Computed values

CaF$_{2}$ (No. 225), vacancy–vacancy complex (V$_\text{Ca}$–V$_\text{Ca}$); r2SCAN meta-GGA (remark: the host may rearrange around v_Ca–v_Ca(0); the host may rearrange around v_Ca(0)); complex binding energy (V$_\text{Ca}^{×}$ + V$_\text{Ca}^{×}$ ⇌ (V$_\text{Ca}$–V$_\text{Ca}$)$^{×}$, positive = bound) 1.17 eV
InAlSb (75.6% In) (No. 216), substitutionally disordered alloy; HSE06 hybrid DFT; computed band gap 0.81 eV
MnP-type NiSi; r2SCAN meta-GGA; volume 11.9 Å3/atom [observed: volume = 12.10 Å³/atom (diffraction)]
2H-MoSeS (No. 186), vacancy on the molybdenum sublattice (V$_\text{Mo}$), in the growth that favours it most; r2SCAN+rVV10 with HSE06 band edges; formation energy at the VBM for charge state -4 8.32 eV